First-principles data

compound & symmetry & case & experiment & method & remark & result \\
\hline
MnCrAs & No. 129 & - & - & revTPSS & doubtful & formation energy -0.1 eV/atom \\
Ca2SrBaP2O & No. 107 & - & - & DFT (PBEsol) & without LO-TO splitting & maximum zone-center phonon frequency (no LO-TO splitting) 389 cm⁻¹ \\
Ac2SiI2 & No. 164 & - & - & MACE-MPA-0+D3(BJ) (machine-learned potential) & - & average volume per atom 38 Å^3/atom \\
L10 NiFe & P4/mmm & +1.12% shear strain between [100] and [001] & unstrained NiFe (alloy, Fm-3m): ordered moment 2.6 μB (for Fe, neutron diffuse scattering) & OFR2 & - & average DOS within approximately ±0.2 eV of the Fermi level 0.589 states/eV per atom; mean carrier speed at the Fermi energy 5.024 10⁵ m/s; DOS spin polarization near E_F -42.88 %; largest on-site spin moment 2.650 μB; strain energy E_s 0.841 meV/atom; shear stress 1.551 GPa \\
PdCoPt6Fe8 & No. 2 & - & - & DFT (PBEsol) & - & average DOS within approximately ±0.4 eV of the Fermi level 0.886 states/eV per atom; DOS spin polarization near E_F -28.10 %; largest on-site spin moment 2.887 μB \\
ZrSeTe & No. 12 & - & - & r2SCAN+rVV10 & - & average volume per atom 29 Å^3/atom \\
WTiCN & No. 160 & - & - & LAK & doubtful: it includes the strain energy of another functional's geometry & formation energy -0.7 eV/atom \\
AlZnY & No. 194 & - & - & r2SCAN meta-GGA & - & formation energy -0.5 eV/atom \\
AuAg & No. 166 & - & - & DFT-LDA & - & average DOS within approximately ±0.2 eV of the Fermi level 0.273 states/eV per atom; mean carrier speed at the Fermi energy 13.41 10⁵ m/s \\
InFeY & No. 12 & - & - & r2SCAN meta-GGA & - & theoretical E_g 0.0 eV \\
VZr2S4Te2 & No. 8 & sheared by +1.5% between the [010] and [001] axes & - & HSE06+D3(BJ) & - & net magnetic moment μ 0.2 Bohr magnetons per atom \\
WGe2 & No. 139 & (001)-plane biaxial strain: +3.6% & - & HSE06 hybrid DFT & - & average volume per atom 16 Å^3/atom \\